Computed values

Calculations on rhombohedral BaTiO₃ with DFT-LDA yield a ΔH_f of -3.51 eV atom⁻¹. In the lab, BaTiO3 (P4mm) shows a formation enthalpy of -1660 kJ/mol (298 K, Barin's thermochemical tables).
With r2SCAN+rVV10, we obtain for HfMoSe₄ (Pm) a ΔH_f of -0.94 eV atom⁻¹.
Calculations on Ti6PtTe (Pm-3) with r²SCAN yield a ΔH_f of -0.55 eV atom⁻¹.
With r²SCAN, we obtain for SrIBrF (C2/m) a ΔH_f of -2.50 eV atom⁻¹.
Calculations on Pt₃Al (Pm3̄m) with r²SCAN yield a ΔH_f of -0.72 eV atom⁻¹. In experiments on Pt3Al (P4/mbm), the formation enthalpy is -280 kJ/mol, or -0.7255 eV/atom (quoted from the de Boer 1988 and Pretorius 1991 compilations).
With r²SCAN, we obtain for NaAu₂Si₂ (I4/mmm) a ΔH_f of -0.16 eV atom⁻¹.
With r2SCAN+rVV10, we obtain for CaMg₅Sb₂As₂ (P3̄m1) a ΔH_f of -0.78 eV atom⁻¹.
With r²SCAN, we obtain for Fe3NiN (Pm-3m) a ΔH_f of -0.05 eV atom⁻¹.
With GGA-PBEsol, we obtain for Heusler ScPd2In (Fm-3m) a ΔH_f of -0.86 eV atom⁻¹.
Calculations on PbSnF₆ (P1) (spin polarization neglected) with r²SCAN yield a ΔH_f of -2.69 eV atom⁻¹.
Calculations on CoGeF6 (R-3) with r2SCAN+U yield a ΔH_f of -2.58 eV atom⁻¹.
Calculations on CaThN₂ (R3̄m) with r²SCAN yield a ΔH_f of -1.63 eV atom⁻¹.
With r²SCAN, we obtain for Ba₂OTe (P4/nmm) a ΔH_f of -2.49 eV atom⁻¹.
Calculations on CdI2-type NiO₂ with r2SCAN+rVV10 yield a ΔH_f of -0.93 eV atom⁻¹.
With DFT-LDA, we obtain for KOCN (R3m) a ΔH_f of -1.11 eV atom⁻¹.
With r²SCAN, we obtain for NaSbO₃ (Cmcm) a ΔH_f of -1.74 eV atom⁻¹.
With r2SCAN+rVV10, we obtain for Tl3(BH4)Br2 (P3m1) a ΔH_f of -0.41 eV atom⁻¹.
Calculations on K₂UO₄ (I4/mmm) with r2SCAN+rVV10 yield a ΔH_f of -2.87 eV atom⁻¹. In experiments on it, the formation enthalpy is -1921.3 kJ/mol (298 K).
Calculations on SrIn₄ (C2/m) with r²SCAN yield a ΔH_f of -0.41 eV atom⁻¹.
With GGA-PBEsol, we obtain for PbZr₃Se₄ (P6̄m2) a ΔH_f of -1.22 eV atom⁻¹.
Calculations on Al₃CrO₄(OH)₄ (R3m) with r2SCAN+rVV10 yield a ΔH_f of -2.38 eV atom⁻¹.
With r²SCAN, we obtain for RbIO₃ (Cc) a ΔH_f of -0.95 eV atom⁻¹.
With r2SCAN+rVV10, we obtain for Tl₆SeCl₄ (P4/mnc) a ΔH_f of -0.99 eV atom⁻¹.
With r²SCAN, we obtain for RbSn2(PO4)3 (R-3c) a ΔH_f of -2.28 eV atom⁻¹.